Computed values

Hf3MoC2N2 (space group C2)
functional: r2SCAN
volume: 12 Å³ per atom

Pd2Pt6Si (space group Immm)
functional: SOGGA
volume: 14 Å³ per atom

Ta2Nb3Pt (space group Cmmm)
functional: r2SCAN
volume: 17 Å³ per atom

ordered Zr0.5Ti0.5S2 (space group P-1)
functional: HSE06+D3
volume: 21 Å³ per atom

Ti2TaNi2Al5 (space group P4/mbm)
functional: PBEsol
volume: 15 Å³ per atom

Fe3CuSb4Te4 (space group Pm)
functional: PET-OMat-S (machine-learned potential)
remark: not the ground state
volume: 29 Å³ per atom

Ca4Bi3SbSe8F4 (space group I4mm)
functional: rev-vdW-DF2
volume: 24 Å³ per atom

CsRbIn2O2 (space group P1)
functional: r2SCAN
volume: 27 Å³ per atom

YSc2Al3N6 (space group P2/m)
functional: PET-MAD-S 1.6 (machine-learned potential)
volume: 11 Å³ per atom

Mg2CdHgZn4Te8 (space group Amm2)
functional: HSE06
volume: 32 Å³ per atom

V5W3 (space group Cmmm)
functional: rMS-RPBEl
volume: 14 Å³ per atom

Mg2Y3In (space group P-3m1)
functional: r2SCAN
volume: 27 Å³ per atom

IrI3 (space group C2/m)
functional: r2SCAN+rVV10
volume: 33 Å³ per atom

pyroxene-type BiGaO3
functional: SevenNet-0 (machine-learned potential)
volume: 15 Å³ per atom

W4MoS6Te4 (space group Cm)
functional: r2SCAN+D3(BJ)
volume: 21 Å³ per atom

Mo8Co3Ir5 (space group Fmm2)
functional: r2SCAN
volume: 14 Å³ per atom

PtCoGe (space group P3m1)
functional: SevenNet-l3i5 (machine-learned potential)
volume: 14 Å³ per atom

AgCu3Al2 (space group P3m1)
functional: EAM (force field)
volume: 15 Å³ per atom

FeCo2Ni (space group R3m)
functional: PBEsol
volume: 11 Å³ per atom

lithium aluminate (space group R3m)
functional: MACE-MPA-0 (machine-learned potential)
volume: 10 Å³ per atom
experiment: LiAlO2 (P41212): volume = 10.52 Å³/atom (diffraction)

Ca2Mg3La (space group P4/mmm)
functional: PBEsol
volume: 30 Å³ per atom

Fe5Zn (space group Cmmm)
functional: PBEsol
volume: 11 Å³ per atom

Ag2SiTeSe2 (space group Imm2)
functional: PBEsol
volume: 26 Å³ per atom

Cu2CdSiS2Te2 (space group Fmm2)
functional: PET-OMat-S (machine-learned potential)
volume: 24 Å³ per atom

1T-TiSe2 (space group P-3m1)
functional: optPBE-vdW
volume: 23 Å³ per atom
experiment: volume = 21.60 Å³/atom (diffraction)

EuTiO3Cl (space group C2/m)
functional: PBEsol
volume: 15 Å³ per atom

Zr4GaSnC2 (space group P-6m2)
functional: PET-OMAD-S (machine-learned potential)
volume: 17 Å³ per atom

W5Mo4 (space group I4/mmm)
functional: PBEsol
volume: 16 Å³ per atom

Ru2PdNiGe4 (space group Pm)
functional: PET-OMat-S (machine-learned potential)
volume: 15 Å³ per atom

scheelite-type CaMoO4 (space group I41/a)
functional: PBEsol
volume: 13 Å³ per atom
experiment: volume = 12.98 Å³/atom (diffraction)

Au2Ag3Zn6 (space group C2/m)
functional: PET-OMat-S (machine-learned potential)
volume: 17 Å³ per atom

ordered Ga0.2Al0.8N (space group I4/m)
functional: PBEsol
volume: 9 Å³ per atom